DFT results

At the DFT-r2SCAN level, Ti$_{24}$CN$_{15}$ in No. 146 (spin-unpolarized) shows a formation energy of -1.57 eV per atom.

At the DFT-r2SCAN level, Pd$_{2}$Zn in No. 62 shows a density of 10.73 g/cm³, an energy above competing phases of -22 meV/atom, a cohesive energy of 3.69 eV/atom and a states at Fermi level of 0.23 per eV per atom.

According to DFT-r2SCAN, HfTi$_{3}$N in No. 12 has a formation energy of -0.83 eV per atom.

At the r²SCAN+rVV10 level, the CuZn$_{2}$InSe$_{4}$ (101) surface in No. 82 shows a surface energy of 0.74 J/m².

At the DFT-r2SCAN level, the Ca$_{3}$Cu$_{2}$Al$_{7}$ (0001) surface in No. 166 shows a surface energy of 1.02 J/m².

According to r²SCAN+rVV10, CaMnC in P4/nmm has an exfoliation energy of 93.41 meV/Å².

According to r²SCAN+rVV10, the HfSn$_{2}$F$_{8}$ (001) surface in No. 12 has a surface energy of 0.11 J/m².

According to DFT-r2SCAN, LiGaS2 in Pna21 has a volume of 20.1 Å³ per atom. Experimentally, it has a volume of 20.01 Å³/atom (diffraction).

At the r²SCAN+rVV10 level, Sr$_{2}$SiTe$_{2}$S$_{2}$ in No. 11 (anion: S) shows an energy of hydrolysis to H2S of -1.37 eV per H₂O.

At the G0W0 with the Wannier-Mott model (from r²SCAN) level, Mg26HgSe27 in Fm-3m (remark: with the binding by the Wannier-Mott model) shows a theoretical optical gap by G0W0 and the Bethe-Salpeter equation of 2.59 eV.

At the the study of doping limits (r²SCAN, against HSE06's band edges) level, melilite-type Ba$_{2}$ZnGe$_{2}$OS$_{6}$ shows a n-type doping limit below the conduction-band bottom of 0.29 eV and a p-type doping limit above the valence-band top of 0.98 eV.

According to DFT-r2SCAN, Sc31MoAg32 in Im-3m has a theoretical band gap of 0.00 eV.

According to DFT-r2SCAN, V$_{O}^{0}$ in Ba$_{3}$CaIr$_{2}$O$_{9}$ in No. 164 has a change of the net moment by a vacancy of 0.44 μB.

At the DFT-r2SCAN level, AgCuHgSnSe$_{4}$ in No. 82 shows a bulk modulus of 55 GPa.

At the DFT-r2SCAN level, an isolated Pt impurity in ordered TiGe$_{0.5}$Si$_{1.5}$ in No. 20 shows a heat of solution of Pt of -0.18 eV, a heat of solution of Pt at saturation of 1.44 eV and a change of volume by one atom of Pt of -1.0 Å³.

According to DFT-r2SCAN, Tb2Ir2Hg in C2/c has a formation energy of -0.77 eV per atom.

According to r²SCANh, Be2PbSnP4 in I-4 has a volume of 20.2 Å³ per atom.

At the DFT-r2SCAN level, an isolated Sr impurity in TiIrSi in No. 62 shows a heat of solution of Sr on Ti's site of 1.71 eV, a heat of solution of Sr on Ti's site at saturation of 2.72 eV and a change of volume by one atom of Sr on Ti's site of 13.5 Å³.

At the DFT-r2SCAN level, MgPd6Sb in Fm-3m shows a net magnetic moment of 0.00 μB per atom.

According to DFT-r2SCAN, the Fe$_{2}$AlB$_{2}$ MAB phase (111) surface has an adsorption energy of whole H2O in r2SCAN of -0.46 eV.

At the r²SCAN, against HSE06's band edges level, Li$_{i}$ in corundum-type Mg$_{4}$Ta$_{2}$O$_{9}$ in No. 165 shows a defect's donor level, below the conduction-band bottom of 1.04 eV and a defect's deepest level, from the nearer band edge of 1.04 eV.

According to r²SCAN+rVV10, harmonic, CuHg2GaSe4 in I-4 has a lowest optical phonon at Γ (negative if imaginary) by r2SCAN of 26 cm⁻¹, a highest phonon at Γ without the LO shift by r2SCAN of 245 cm⁻¹, a lowest phonon among the waves that double the cell (negative if imaginary) by r2SCAN of 21 cm⁻¹, a most imaginary phonon (negative, or 0 if there is none) by r2SCAN of 0 cm⁻¹, a top of the phonon spectrum by r2SCAN of 255 cm⁻¹ and a mean phonon frequency by r2SCAN of 129 cm⁻¹.

According to the study of a defect (r²SCAN, against HSE06's band edges), Os$_{V}$ in Zn$_{6}$VO$_{4}$(PO$_{4}$)$_{3}$ in No. 1 has a defect's formation energy in mid-gap, under the growth that favours it of 1.97 eV.

At the DFT-PBEsol level, KAu$_{2}$Cd$_{4}$ in No. 136 shows a shear modulus of 19 GPa and a Young's modulus of 51 GPa.